According to PET-OMAD-S (machine-learned potential), VRu2Zn (P4/mmm) has a bulk modulus B of 228 GPa.

At the HSE06+D3(BJ) level, SbSeBr (P63mc) shows a calculated E_g^dir of 1.279 eV.

According to PBEsol, rhombohedral HfNiTiW₃ (No. 160) has a bulk modulus B of 219 GPa.

At the HSE06 level, tetragonal As₄BeSiSnZn (No. 82) shows a highest Γ-point phonon frequency of the simulation cell of 493.2 1/cm and a ΔE_mix vs. I4̄ Be₂SnSiAs₄ and I4̄ Zn₂SnSiAs₄ of 22.39 meV atom⁻¹.

At the r²SCAN level, monoclinic CsHS (No. 11) shows a ρ of 2.950 g/cm^3, a mean nearest-neighbour distance of 1.973 angstrom, a cell parameter a of 4.877 angstrom, a unit-cell edge length b of 5.395 angstrom, a c lattice constant of 7.265 angstrom and a β (conventional cell) of 102.2 deg.

At the GW (G₀W₀@HSE06) level, cubic O₂Zn (No. 205) (+1% biaxial strain in the (110) plane, other dimensions held) (remark: doubtful: the k-points may have missed a band edge, or a crossing of bands) shows a calculated E_gap of 5.54 eV. When O2Zn (Pa-3) is measured, the band gap is 4.6 eV (nanostructure, optical absorption).

At the r²SCAN level, rhombohedral Au₂CdSr (No. 166) shows a resistivity ρ at 300 K of 12.4 micro-ohm cm.

According to MACE-MPA-0 (machine-learned potential), In6LuScO2 (Fm-3m) has a minimum optical phonon frequency ω_min at the Γ point (imaginary modes negative) of -232.1 1/cm.

According to r2SCAN+D4, tetragonal FH₂K₃ (No. 139) has an ε(0) of 6.5.

According to DD-r2SCANH, tetragonal BaS₂ (No. 140) has a calculated E_gap of 3.01 eV. In the lab, BaS2 (C2/c) shows a band gap of 2.72 eV (nanostructure, diffuse reflectance).

At the LDA level, NaAlS2 (I-42d) shows a minimum optical phonon frequency ω_min at the Γ point (imaginary modes negative) of 95.11 1/cm.

At the HSE06 level, SrCoO6Br (P312) shows a ΔE_f of -0.88 eV/atom.

According to PBEsol, η-Ti3N2 (R-3m) has an electronic density of states near the Fermi level (within about 0.2 eV) of 0.530 states/eV per atom, a Hill-averaged shear modulus G_H of 98.87 GPa, a VRH Young's modulus of 257.1 GPa, a c11 of 414.7 GPa, a c12 of 86.61 GPa and a c13 of 127.5 GPa.

At the r²SCAN level, orthorhombic GaRhS (No. 31) (remark: doubtful) shows an electron effective mass m* of 0.71 m_e.

At the PBEsol on HSE06 bands + SOC level, tetragonal Ga₃NP₂ (No. 119) (-3% uniaxial strain along [001]) shows a directionally averaged electron mobility at 300 K of 1708 cm²/(V s), a longitudinal electron mobility (parallel to stress, 300 K) of 2089 cm²/(V s), an electron mobility μ_e at 300 K averaged over directions normal to the stress axis of 1517 cm²/(V s), a p-type carrier mobility at 300 K (orientational average) of 193.4 cm²/(V s), a hole mobility along the stress direction at 300 K of 144.1 cm²/(V s) and a 300 K mobility of holes averaged over directions perpendicular to the stress of 218.0 cm²/(V s).

At the HSE06 level, orthorhombic CaCo₂SbSi (No. 42) shows an electronic density of states near the Fermi level (within about 0.4 eV) of 0.243 states/eV per atom.

At the r²SCAN level, trigonal Al₂Ba₃MoO₉ (No. 164) shows a highest Γ-point phonon frequency of the simulation cell of 746.7 1/cm.

At the SevenNet-l3i5+D3(BJ) (machine-learned potential) level, monoclinic Ba₂CuNiO₄ (No. 12) (-3% biaxial strain in the (001) plane) shows a strain energy of 16.41 meV atom⁻¹ and a mean biaxial stress (tension positive) of -5.738 GPa.

At the LDA level, corundum-type In₂O₃ (No. 167) (+0.75% biaxial strain in the (11-20) plane) shows a V/N of 12.7 Å^3/atom. In the lab, unstrained In2O3 (R-3c) shows a volume of 12.61 Å³/atom (diffraction).

At the PET-OMat-S (machine-learned potential) level, rhombohedral AlInO₆SnSr (No. 146) (-1% biaxial strain in the (11-20) plane) shows a V/N of 14.7 Å^3/atom.

At the HSE06 level, orthorhombic InLiMn₂Sn₂ (No. 74) shows a calculated E_gap of 0.00 eV.

According to PBEsol, cubic Cl₆CsFrTi (No. 216) has a bulk modulus B of 12 GPa.

According to HSE06, cubic BP (+4.5% shear strain between [001] and [110]) has a calculated E_g^dir of 3.716 eV. In experiments on BP (F-43m), the smallest direct gap is 4.25 eV (film, photo- and electroreflectance).

According to Stillinger-Weber (force field), tetragonal SeTeZn₂ (No. 122) has a Hill-averaged shear modulus G_H of 31.98 GPa, a VRH Young's modulus of 83.96 GPa, a c11 of 106.5 GPa, a c12 of 56.72 GPa, a c13 of 59.18 GPa and a c33 of 109.5 GPa.

According to PBEsol, tetragonal AlAs₅Ga₄ (No. 82) (remark: doubtful) has an orientationally averaged electronic relative permittivity ε_r,∞ of 12.85 and an orientationally averaged refractive index in the long-wavelength limit of 3.585.

At the HSE06 level, In3GaP4 (P-4m2) (remark: without LO-TO splitting) shows a maximum zone-center phonon frequency (no LO-TO splitting) of 355 1/cm.

At the PET-MAD-S 1.6 (machine-learned potential) level, GaAl3N3P (Cm) shows a minimum optical phonon frequency ω_min at the Γ point (imaginary modes negative) of 160.3 1/cm.

According to HSE06, monoclinic N₃TiW₂ (No. 8) has an electronic density of states near the Fermi level (within about 0.2 eV) of 0.268 states/eV per atom.

According to LDA, rhombohedral Al₂InN₄Sc (No. 166) has a V/N of 9.9 Å^3/atom.

According to PBEsol, tetragonal Au₂Cu₂InSn (No. 107) has a bulk modulus B of 114 GPa.

According to PBEsol, monoclinic Ge₂PbTe₃ (No. 8) (+1% biaxial strain in the (001) plane) has a minimum optical phonon frequency ω_min at the Γ point (imaginary modes negative) of 38.52 1/cm.

At the vdW-DF-cx level, trigonal MgPbSe₂ (No. 164) shows a ΔE_f of -0.94 eV/atom.